Computed values

* ScInGaAlS$_{6}$ (R3, #146), -1% isotropic strain within the (11$\bar{2}$0) plane: PBE lattice constant c 16.94 Å, density 3.751 g/cm³, mean distance to the nearest neighbour 2.457 Å, shortest distance from Ga to its first shell of neighbours 2.435 Å, longest distance from Ga to its first shell of neighbours 2.578 Å, strain normal to the (11-20) plane 0.960 %
* GaBNP (P3m1, #156), at a pressure of 5 GPa: PBE bulk modulus 176 GPa
* CuCo (P3m1, #156): LDA net moment 0.80 μB/atom
* zinc-blende NiN: PBEsol volume 9.7 Å³/atom
* GdPd$_{9}$Tl$_{2}$ (R$\bar{3}$m, #166): PBE+U net moment 0.58 μB/atom
* Li$_{2}$Mn$_{3}$GaO$_{8}$ (R$\bar{3}$m, #166), at a pressure of 16 GPa: r2SCAN calculated band gap 0.00 eV
* Co3Cu2 (P3m1): PBEsol net moment 0.96 μB/atom
* WS$_{3}$ (P6/mmm, #191): PBE+D3(BJ) density of states within about 0.4 eV of the Fermi level 0.533 states/eV per atom, energy relative to the P4/nmm structure 15.46 meV/atom
* Hf$_{3}$Sn$_{3}$N$_{8}$ (R$\bar{3}$m, #166), +2% biaxial strain parallel to (11$\bar{2}$0), zero out-of-plane strain: PET-MAD-S 1.6 (machine-learned potential) energy relative to the unstrained cell 15.15 meV/atom, mean in-plane stress, positive in tension 8.872 GPa
* IrCoAl$_{4}$ (Cmmm, #65): PBEsol density of states within about 0.2 eV of the Fermi level 0.424 states/eV per atom
* InGa5Te6, sheet, -2.4% biaxial strain in its plane: PBE0@PBE calculated band gap 2.66 eV
* ordered InGa$_{0.5}$Al$_{0.5}$S$_{3}$ (Cm, #8): PBE calculated band gap 1.14 eV
* AlB2-type ScB$_{2}$: PBEsol volume 9.8 Å³/atom; vs measured: volume = 10.08 Å³/atom (diffraction)
* ordered W$_{0.5}$Mo$_{0.5}$Se$_{2}$ (P$\bar{6}$m2, #187), +2.4% biaxial strain parallel to (0001), zero out-of-plane strain: GLLB-SC mean electron mass 0.71 m_e
* HfZrCrN$_{3}$ (P3m1, #156), +1.5% uniaxial deformation along [1$\bar{1}$00]: PBEsol density of states within about 0.4 eV of the Fermi level 0.312 states/eV per atom, largest spin moment on one atom 1.940 μB, energy relative to the unstrained cell 2.896 meV/atom, uniaxial stress, positive in tension 6.006 GPa
* La$_{4}$Y$_{2}$O$_{9}$ (C2/m, #12), -2.25% isotropic strain within the (001) plane: PET-OMat-S (machine-learned potential) volume 15.1 Å³/atom
* BiSbO$_{4}$ (I4$_{1}$/a, #88): PET-OMAD-S (machine-learned potential) lowest optical phonon at the zone centre (negative if imaginary) 58.44 cm⁻¹
* TiPdNi2Si8 (Cmmm): PET-OMat-S (machine-learned potential) lowest optical phonon at the zone centre (negative if imaginary) -82.28 cm⁻¹
* In$_{2}$B$_{2}$N$_{3}$Sb (Amm2, #38): PBE mean distance to the nearest neighbour 1.752 Å, lattice constant a 2.882 Å, mean distance from the In site to its 2 nearest neighbours 2.120 Å
* AuSi$_{2}$N$_{3}$ (Cmc2$_{1}$, #36), +1.2% isotropic strain within the (100) plane: PET-OMat-S+D3(BJ) (machine-learned potential) energy relative to the unstrained cell 3.615 meV/atom, mean in-plane stress, positive in tension 4.191 GPa
* CSi$_{5}$N$_{8}$ (F$\bar{4}$3m, #216): PBEsol bulk modulus 314 GPa
* Sr2PbTiO6 (P4/mmm): PBEsol (remark: doubtful) hole mass (harmonic mean over directions) 0.527 m_e
* MoCrGe$_{2}$S$_{2}$ (P2/m, #10): PBEsol (remark: not the ground state) density 5.786 g/cm³, mean distance to the nearest neighbour 2.352 Å, lattice constant a 6.039 Å, lattice constant b 2.837 Å, lattice constant c 6.050 Å, β of the conventional cell 98.33 °
* ZrV$_{5}$CN$_{5}$ (P3m1, #156): r2SCAN volume 9.2 Å³/atom
* HfGeZr$_{2}$O$_{8}$ (P1, #1), +1.5% uniaxial deformation along [100]: PBE energy relative to the unstrained cell 1.535 meV/atom, uniaxial stress, positive in tension 2.960 GPa
* FeSe, freestanding sheet, strained -1.5% along both in-plane axes: PBE (remark: doubtful) calculated band gap 0.00 eV
* W2B (I4/mcm), -1% biaxial strain in the (001) plane: PBE volume 12.3 Å³/atom; vs measured: unstrained W2B (I4/mcm): volume = 12.26 Å³/atom (diffraction)
* Sr3Zr2NbO9 (P-3m1), +1.5% uniaxial strain along [11-20]: PBE energy relative to the unstrained cell 1.762 meV/atom, uniaxial stress, positive in tension 2.689 GPa
* ordered Sn$_{0.5}$Ge$_{0.5}$Se$_{0.5}$Te$_{0.5}$, freestanding sheet, +1.6% uniaxial strain along the shortest lattice vector: HSE06@PBE (remark: doubtful) ionization energy 4.03 eV
* B$_{2}$PN, freestanding sheet, strained +1.5% along both in-plane axes: HSE03 electron affinity 2.93 eV
* ordered BiSbS$_{1.5}$Se$_{1.5}$ (R3m, #160), +0.5% uniaxial deformation along [1$\bar{1}$00]: r2SCAN+D3(BJ) calculated band gap 0.50 eV
* Sn$_{2}$Si$_{3}$CGe$_{4}$ (R3m, #160), +3% isotropic strain within the (0001) plane: GFN1-xTB (tight binding) volume 22.6 Å³/atom